DFT results

When GeSi4C5 (space group #160) is calculated with SevenNet-l3i5+D3(BJ) (machine-learned potential), the elastic constant C44 is 106.4 GPa, the Voigt-Reuss-Hill Poisson ratio ν_VRH is 0.256, the calculated Vickers hardness (empirical relation) is 18.97 GPa, the longitudinal wave speed cL in a polycrystal is 9.999 km/s, the speed of sound (shear waves, polycrystal) is 5.729 km/s and the elastic Debye temperature θD is 861.8 K.
We ran DFT (PBEsol) on a sheet of WReO6 (+1% biaxial strain in its plane) (remark: doubtful) and found that its electron work function is 6.71 eV.
When HfZrCN (space group #156) is calculated with DFT (PBE), the a-axis lattice constant is 3.219 Å, the length of lattice vector c is 5.538 Å, the D_calc is 9.883 g cm⁻³ and the avg. NN distance rNN is 2.305 Å.
We ran DFT (PBEsol) on Ca2OsH6 (space group #225) (same cell size and shape as Sr2OsH6) (remark: without LO-TO splitting) and found that its highest optical phonon frequency at Γ is 1897 cm⁻¹.
We ran r2SCAN+D3(BJ)-ATM on Ta2CN (space group #156) (-3% biaxial strain parallel to (0001), zero out-of-plane strain) and found that its electronic DOS in a window of about ±0.2 eV centered on the Fermi energy is 0.499 states/eV per atom, its ⟨vF⟩ is 4.026 10⁵ m/s, its strain energy is 39.03 meV per atom and its half-trace of the in-plane stress tensor (compression negative) is -16.35 GPa.
We ran PET-OMat-S+D3(BJ) (machine-learned potential) on wurtzite GaN (space group P63mc) (+1% uniaxial strain along [11-20]) and found that its mean atomic volume is 11.6 Å³ per atom. When unstrained GaN (P63mc) is measured, the volume is 11.52 Å³/atom (diffraction).
When In3Ag5Se4 (space group #8) is calculated with MACE-MPA-0 (machine-learned potential) (remark: without LO-TO splitting), the highest optical phonon frequency at Γ is 213 cm⁻¹.
We ran EAM (force field) on Fe2Co3Ni3 (space group #115) and found that its bulk modulus B is 160 GPa.
We ran DFT (PBE) on Pd2AuBi (space group #225) and found that its electronic DOS in a window of about ±0.2 eV centered on the Fermi energy is 0.394 states/eV per atom, its ⟨vF⟩ is 7.385 10⁵ m/s, its arithmetic mean of the Voigt and Reuss shear moduli is 23.71 GPa, its Young's modulus (Voigt–Reuss–Hill average) is 66.55 GPa, its elastic constant C11 is 128.7 GPa and its elastic constant C12 is 108.3 GPa.
We ran PET-OMat-S (machine-learned potential) on gamma-P3N5 (space group Imm2) (+1.2% biaxial strain in the (001) plane) and found that its strain energy is 4.713 meV per atom and its half-trace of the in-plane stress tensor (compression negative) is 6.338 GPa.
We ran DFT-LDA on MnS (space group R-3m) (+3.6% biaxial strain in the (0001) plane) and found that its net magnetic moment μ is 0.00 μ_B/atom.
When InGaMgO4 (space group #160) (biaxially strained by -1.5% in the (0001) plane) is calculated with DFT (PBEsol), the strain energy is 4.782 meV per atom and the half-trace of the in-plane stress tensor (compression negative) is -4.352 GPa.
We ran GFN1-xTB (tight binding) on SiGe (space group #156) (shear strain of +2.25% between the [1-100] and [0001] directions) and found that its strain energy is 1.192 meV per atom and its shear stress σs is 0.727 GPa.
We ran DFT (PBEsol) on CdZn4S5 (space group #160) and found that its effective mass of electrons is 0.16 m_0.
When Na2ZnSi2O6 (space group Fdd2) (+0.75% uniaxial strain along [010]) is calculated with PET-OMat-S+D3(BJ) (machine-learned potential), the strain energy is 0.168 meV per atom and the uniaxial stress σ (positive in tension) is 0.525 GPa.
We ran r2SCAN meta-GGA on brannerite-type ThTi2O6 (uniaxial [001] strain of +3%) and found that its min. optical phonon freq. at Γ (imag. as negative) is 112.5 cm⁻¹.
We ran DFT (PBEsol) on SrZrO3 (space group #221) (same cell size and shape as SrTiO3) and found that its calculated bandgap energy is 3.42 eV.
We ran WC on NaTaSO2 (space group #123) (biaxially strained by -1% in the (110) plane) and found that its calculated direct gap Eg,dir is 1.367 eV.
We ran PET-OMat-S (machine-learned potential) on rock-salt ScS (biaxially strained by +4.5% in the (111) plane) and found that its strain energy is 25.41 meV per atom and its half-trace of the in-plane stress tensor (compression negative) is 5.427 GPa.
We ran WC on HfZrO4 (space group Pmmn) and found that its calculated bandgap energy is 4.15 eV.
We ran DFT (PBEsol) on La2MnAlO6 (space group #123) and found that its electronic DOS in a window of about ±0.2 eV centered on the Fermi energy is 0.223 states/eV per atom and its largest atomic spin magnetic moment is 2.992 μ_B.
When HfW2N3 (space group #164) is calculated with DFT (PBEsol), the D_calc is 15.60 g cm⁻³, the avg. NN distance rNN is 2.160 Å, the a-axis lattice constant is 3.069 Å, the length of lattice vector c is 7.674 Å and the mean W-site bond distance (CN = 6) is 2.178 Å.
When CuPt-ordered InGaP2 (space group R3m) (at 1 GPa) is calculated with DFT (PBEsol), the mean atomic volume is 22.4 Å³ per atom.
When Mn3Fe3SnGe (space group #187) is calculated with DFT (PBE), the net magnetic moment μ is 1.36 μ_B/atom.